Crystal & Symmetry & Theory & Remark & Result & lab value \\
\hline
YNiP₂ & Pnma & DFT (r2SCAN) & - & maximum local magnetic moment 0.07 μ_B; net magnetization 0.02 T; magnitude of the spin polarization at the Fermi level 4 % & - \\
Lu₂V₂O₇ & C2/m & hybrid DFT (HSE06) & the magnetic order is undecided & maximum local magnetic moment 0.80 μ_B; net magnetization 0.15 T; energetic preference for ferromagnetism over the lowest-lying alternative ordering 0.0 meV per magnetic atom & Lu2V2O7 (Fd-3m): ordered moment = 0.95 μB (powder, for V, 5 K, SQUID saturation moment per V); Lu2V2O7 (pyrochlore, Fd-3m): saturation moment per atom = 0.169 μB (4.2 K) \\
vanadium dioxide(B) & - & r2SCANh & the magnetic order is undecided & maximum local magnetic moment 0.86 μ_B; net magnetization 0.34 T; energetic preference for ferromagnetism over the lowest-lying alternative ordering 0.0 meV per magnetic atom & - \\
Gd3TlC & Pm-3m & DFT (r2SCAN) & - & maximum local magnetic moment 7.01 μ_B; net magnetization 0.00 T; magnitude of the spin polarization at the Fermi level 0.00 %; energetic preference for ferromagnetism over the lowest-lying alternative ordering -15 meV per magnetic atom & - \\
V₄O₅F₇ & P1 & r2SCAN+U & the magnetic order is undecided & maximum local magnetic moment 0.77 μ_B; net magnetization 0.18 T; energetic preference for ferromagnetism over the lowest-lying alternative ordering 0.0 meV per magnetic atom & - \\
NdMg₂FeO₆ & Pc & r2SCAN+U & 4f moments left out & maximum local magnetic moment 2.68 μ_B; net magnetization 0.00 T; energetic preference for ferromagnetism over the lowest-lying alternative ordering -1 meV per magnetic atom & - \\
FeVTe₃ & P2₁/m & r2SCAN+rVV10 & - & maximum local magnetic moment 3.04 μ_B; net magnetization 0.00 T; magnitude of the spin polarization at the Fermi level 0.00 % & - \\
DyMn₆GaGe₅ & P-6m2 & DFT (r2SCAN) & 4f moments left out & maximum local magnetic moment 3.24 μ_B; net magnetization 0.00 T; magnitude of the spin polarization at the Fermi level 0.00 %; energetic preference for ferromagnetism over the lowest-lying alternative ordering -32 meV per magnetic atom & - \\
cubic spinel MgV₂O₄ & - & DFT (r2SCAN) & the magnetic order is undecided & maximum local magnetic moment 1.47 μ_B; net magnetization 0.00 T & ordered moment = 0.47 μB (for V, the component along c, at a low temperature, by neutron diffraction, on a single crystal) \\
CeMgPt & P-62m & r2SCAN+rVV10 & the magnetic order is undecided & maximum local magnetic moment 0.98 μ_B; net magnetization 0.21 T; magnitude of the spin polarization at the Fermi level 41 %; energetic preference for ferromagnetism over the lowest-lying alternative ordering 3 meV per magnetic atom & - \\
L12 FePd₃ & - & DFT (r2SCAN) & - & maximum local magnetic moment 3.57 μ_B; net magnetization 0.902 T; magnitude of the spin polarization at the Fermi level 48 %; energetic preference for ferromagnetism over the lowest-lying alternative ordering 87 meV per magnetic atom & ordered moment = 3.1 μB (Cu3Au type, for Fe, atomically ordered, neutron diffraction), saturation moment per atom = 1.09 μB (Cu3Au type, 0 K, ordered state) \\
Sr₂CuTeO₆ (strontium copper tellurate) & I4/mmm & hybrid DFT (HSE06) & - & maximum local magnetic moment 0.78 μ_B; net magnetization 0.00 T; energetic preference for ferromagnetism over the lowest-lying alternative ordering -18 meV per magnetic atom & Sr2CuTeO6 (tetragonal double perovskite, I4/m): ordered moment = 0.69 μB (powder, for Cu, 1.5 K, neutron diffraction) \\
MgCoZn & Imma & DFT (r2SCAN) & - & maximum local magnetic moment 1.53 μ_B; net magnetization 0.00 T; magnitude of the spin polarization at the Fermi level 0.00 %; energetic preference for ferromagnetism over the lowest-lying alternative ordering -5 meV per magnetic atom & - \\
MnFeGe & P-3m1 & DFT (r2SCAN) & - & maximum local magnetic moment 3.74 μ_B; net magnetization 0.50 T; magnitude of the spin polarization at the Fermi level 23 %; energetic preference for ferromagnetism over the lowest-lying alternative ordering -26 meV per magnetic atom & - \\
Mn₆N & C2/m & DFT (r2SCAN) & - & maximum local magnetic moment 3.29 μ_B; net magnetization 0.00 T; magnitude of the spin polarization at the Fermi level 0.00 %; energetic preference for ferromagnetism over the lowest-lying alternative ordering -206 meV per magnetic atom & - \\
LaFeSi & P4/nmm & DFT (r2SCAN) & - & maximum local magnetic moment 2.42 μ_B; net magnetization 0.00 T; magnitude of the spin polarization at the Fermi level 0.00 %; energetic preference for ferromagnetism over the lowest-lying alternative ordering -152 meV per magnetic atom & - \\
Ce₃Si₂ & P4/mbm & DFT (r2SCAN) & the magnetic order is undecided & maximum local magnetic moment 1.20 μ_B; net magnetization 0.40 T; magnitude of the spin polarization at the Fermi level 34 %; energetic preference for ferromagnetism over the lowest-lying alternative ordering 1 meV per magnetic atom & - \\
Sc₃WO₇ & C222₁ & r2SCAN+U & - & maximum local magnetic moment 0.40 μ_B; net magnetization 0.00 T; energetic preference for ferromagnetism over the lowest-lying alternative ordering -1 meV per magnetic atom & - \\
ScIn & P4/mmm & DFT (r2SCAN) & - & maximum local magnetic moment 0.40 μ_B; net magnetization 0.00 T; magnitude of the spin polarization at the Fermi level 0.00 %; energetic preference for ferromagnetism over the lowest-lying alternative ordering -49 meV per magnetic atom & - \\
CaFe₃Ti₄O₁₂ & Im-3 & r2SCAN+U & the magnetic order is undecided & maximum local magnetic moment 3.42 μ_B; net magnetization 0.67 T; energetic preference for ferromagnetism over the lowest-lying alternative ordering 0.0 meV per magnetic atom & ordered moment = 3.78 μB (for Fe, 1.5 K, neutron powder diffraction) \\
SrRu3O9 & P21/m & DFT (r2SCAN) & - & maximum local magnetic moment 1.02 μ_B; net magnetization 0.00 T; magnitude of the spin polarization at the Fermi level 0.00 % & - \\
ZnMn2Ti3(PO4)6 & R3 & hybrid DFT (HSE06) & - & maximum local magnetic moment 4.37 μ_B; net magnetization 0.26 T; energetic preference for ferromagnetism over the lowest-lying alternative ordering 0.0 meV per magnetic atom & - \\
ScVO₃ & Ibca & hybrid DFT (HSE06) & the magnetic order is undecided & maximum local magnetic moment 1.55 μ_B; net magnetization 0.42 T; energetic preference for ferromagnetism over the lowest-lying alternative ordering -1 meV per magnetic atom & - \\
LaFe₂Al₂B & P4/mmm & DFT (r2SCAN) & - & maximum local magnetic moment 1.91 μ_B; net magnetization 0.00 T; magnitude of the spin polarization at the Fermi level 0.00 %; energetic preference for ferromagnetism over the lowest-lying alternative ordering -41 meV per magnetic atom & - \\